Simulation summary

triclinic C10H8Cl2F2N2Pt in P-1, no. 2 (pressurized to 0.5 GPa) was studied in r2SCAN+rVV10, where its volume per atom equals 11 A^3/atom. In experiments on C10H8Cl2F2N2Pt (P-1) at ambient pressure, the volume is 11.95 Å³/atom (150 K, diffraction). Within PET-OMat-S (machine-learned potential), tetragonal Au8Ag in I4/mmm, no. 139 is found to have a volume per atom of 18 A^3/atom. Within r2SCAN, orthorhombic Mg2Pb3Se3S2 in Imm2, no. 44 (uniaxial strain ∥ [100]: -1.5%) is found to have a volume per atom of 25 A^3/atom. monoclinic Ag2Ta2Se5S in Cm, no. 8 (uniaxial strain ∥ [010]: -1%) was studied in PBEsol, where its volume per atom equals 20 A^3/atom.